We ran DFT-r2SCAN on LiMnSb [F-43m, no. 216] and found that its formation energy from the elements is -0.46 eV/atom.
We ran r2SCAN+rVV10 on KTlTe2 [I-4, no. 82] and found that its formation energy from the elements is -0.65 eV/atom.
We ran DFT-PBE on TlBS2 [C2/c, no. 15] (spin-unpolarized) and found that its formation energy from the elements is -0.43 eV/atom.
We ran DFT-PBE on LuAlO3 [Pnma] and found that its formation energy from the elements is -3.25 eV/atom.
We ran r2SCAN+U on PdVAsO6 [P312, no. 149] and found that its formation energy from the elements is -1.48 eV/atom.
When BaMgB2O5 [C2] is calculated with DFT-r2SCAN, the formation energy from the elements is -2.91 eV/atom.
When Ba2C2O [C2/m, no. 12] is calculated with DFT-r2SCAN, the formation energy from the elements is -1.10 eV/atom.
We ran DFT-r2SCAN on TlLaOSe [P-3m1, no. 164] and found that its formation energy from the elements is -2.27 eV/atom.
As measured, La2O2S (P-3m1) has a formation enthalpy of -1724 kJ/mol (powder, average of compiled experimental values). We ran DFT-r2SCAN on La2O2S [Pnnm, no. 58] and found that its formation energy from the elements is -3.38 eV/atom.
When LaScSi [I4/mmm, no. 139] is calculated with DFT-r2SCAN, the formation energy from the elements is -0.70 eV/atom.
We ran DFT-r2SCAN on Hf2N2Te [P-3m1, no. 164] and found that its formation energy from the elements is -1.63 eV/atom.
When Co6Fe3Si3O16 [C2, no. 5] is calculated with DFT-r2SCAN, the formation energy from the elements is -1.84 eV/atom.
In experiments on YPb2 (phase not stated), the formation enthalpy is -111.7 kJ/mol, or -0.3859 eV/atom (direct isoperibol calorimetry). When YPb2 [Cmcm, no. 63] is calculated with DFT-r2SCAN, the formation energy from the elements is -0.51 eV/atom.
We ran r2SCAN+rVV10 on KHf3Te6 [P-31m, no. 162] and found that its formation energy from the elements is -1.03 eV/atom.
When KNi4Te4 [I4/mmm, no. 139] is calculated with r2SCAN+rVV10, the formation energy from the elements is -0.32 eV/atom.
In the lab, CrO2 (P42/mnm) shows a formation enthalpy of -2.015 eV/atom (298 K). We ran r2SCAN+U on CrO2 [C2/m] and found that its formation energy from the elements is -2.02 eV/atom.
We ran DFT-PBE on Sc3TiVSi3 [P-31m, no. 162] and found that its formation energy from the elements is -0.72 eV/atom.
When NaLiGeS3 [Cc, no. 9] is calculated with r2SCAN+rVV10, the formation energy from the elements is -0.96 eV/atom.
We ran DFT-r2SCAN on Ti2Be2CN2 [R-3m, no. 166] and found that its formation energy from the elements is -1.23 eV/atom.
We ran DFT-PBE on CsBaLuI6 [P-31c, no. 163] and found that its formation energy from the elements is -1.56 eV/atom.
We ran DFT-r2SCAN on Nb2Fe3Si [P63/mmc, no. 194] and found that its formation energy from the elements is -0.35 eV/atom.
We ran r2SCAN+rVV10 on Na2CdS2 [Pnma, no. 62] and found that its formation energy from the elements is -1.06 eV/atom.
We ran DFT-r2SCAN on Ti2CdN [P63/mmc, no. 194] and found that its formation energy from the elements is -1.11 eV/atom.
When Co2WCl7 [P2/c, no. 13] is calculated with r2SCAN+U, the formation energy from the elements is -1.05 eV/atom.
We ran DFT-r2SCAN on LiVH2 [C2/m] and found that its formation energy from the elements is -0.24 eV/atom.
We ran DFT-r2SCAN on Na2MgSnS4 [I-42m, no. 121] and found that its formation energy from the elements is -1.13 eV/atom.
When KVO2(OH) [Pm, no. 6] is calculated with r2SCAN+rVV10, the formation energy from the elements is -2.04 eV/atom.
When V3Cr2OsSi2 [P-4m2, no. 115] is calculated with DFT-r2SCAN, the formation energy from the elements is -0.39 eV/atom.
When K2NaScP2 [Ibam] is calculated with DFT-r2SCAN, the formation energy from the elements is -0.90 eV/atom.
We ran DFT-r2SCAN on LaLu2Zn9 [R-3m, no. 166] and found that its formation energy from the elements is -0.36 eV/atom.
In the lab, BaAl2O4 (P63) shows a formation enthalpy of -2324 kJ/mol (298 K, Kubaschewski's thermochemical tables). We ran DFT-r2SCAN on paraelectric BaAl2O4 and found that its formation energy from the elements is -3.34 eV/atom.
We ran DFT-HSE06 on ordered Cs0.25K0.75F [I4132, no. 214] and found that its formation energy from the elements is -2.75 eV/atom.